Computed values

At the AM05 level, CuSi (copper silicide) (space group Immm) (under 10 GPa pressure) shows a volume per atom of 12.8 Å³/atom.

At the r2SCANh level, CsRbY₂Se₄ (cesium rubidium yttrium selenide) (space group P6̄m2) shows a volume per atom of 31.5 Å³/atom.

According to WC, LiLuC2O6 (space group R-3) has a volume per atom of 10.3 Å³/atom.

At the r²SCAN level, KTlInBr₃ (potassium thallium indium bromide) (space group Imm2) shows a volume per atom of 36.7 Å³/atom.

According to LDA, PdSe5 (space group P2/m) has a volume per atom of 20.4 Å³/atom.

According to PET-OMat-S (machine-learned potential), Ta2VSi6 (space group C222) has a volume per atom of 14.1 Å³/atom.

According to r2SCAN+D3(BJ), Zr4Ti4Si3Ge (space group I4mm) has a volume per atom of 17.4 Å³/atom.

At the HSE level, SmTlSe2 (space group R-3m) shows a volume per atom of 30.4 Å³/atom.

According to HSE03+SOC, BaAu₂Sn₂ intermetallic (space group P2₁/m) has a volume per atom of 26.2 Å³/atom. Experimentally, BaAu2Sn2 (P4/nmm) has a volume of 25.76 Å³/atom (273 K, diffraction).

At the HSE level, TaAu₂ intermetallic (space group P6/mmm) shows a volume per atom of 17.1 Å³/atom.

According to PET-OMat-S (machine-learned potential), Zn₄BeSe₃Te₂ (space group Imm2) (-0.5% [010] uniaxial strain) has a volume per atom of 24.5 Å³/atom.

According to PET-OMat-S (machine-learned potential), Au₄Al₃ intermetallic (space group I4/mmm) has a volume per atom of 16.9 Å³/atom.

According to HISS+SOC, RhPdO₂ (rhodium palladium oxide) (space group R3̄m) has a volume per atom of 11.8 Å³/atom.

According to HSE06+D3, argon (space group Pm3̄n) (under 6 GPa pressure) has a volume per atom of 25.8 Å³/atom.

According to r2SCAN+rVV10, NiSrTeO₆ (space group P312) ((0001) plane strained biaxially by +1.2%) has a volume per atom of 13.2 Å³/atom.

According to r²SCAN, YZn₂Al₂ intermetallic (space group I4/mmm) has a volume per atom of 18.1 Å³/atom.

According to rVV10, PtPdMg₂Sr₂Si₄ (space group C222) ((100) plane strained biaxially by +0.75%) has a volume per atom of 20.3 Å³/atom.

According to GFN1-xTB (tight binding), cubic aluminium phosphide (+1% [110] uniaxial strain) has a volume per atom of 21.6 Å³/atom.

According to AM05, LiYSe₂ (lithium yttrium selenide) (space group I4₁/amd) has a volume per atom of 22.6 Å³/atom.

According to r2SCAN+D4, Ca₃BAsO₃ (space group P6₃/mmc) has a volume per atom of 16.7 Å³/atom.

At the GGA-PBEsol level, MoTaSi₂As₂ (space group P4mm) shows a volume per atom of 15.4 Å³/atom.

According to GGA-PBEsol, BiAgFr₂Br₂Cl₄ (space group I4/mmm) has a volume per atom of 32.3 Å³/atom.

At the HSE06+D3 level, tellurium disulfide (space group R3̄m) (+2.4% [112̄0] uniaxial strain) shows a volume per atom of 25.5 Å³/atom.

According to GGA-PBEsol, SrCaZnBiAs (space group Cmc21) has a volume per atom of 27.1 Å³/atom.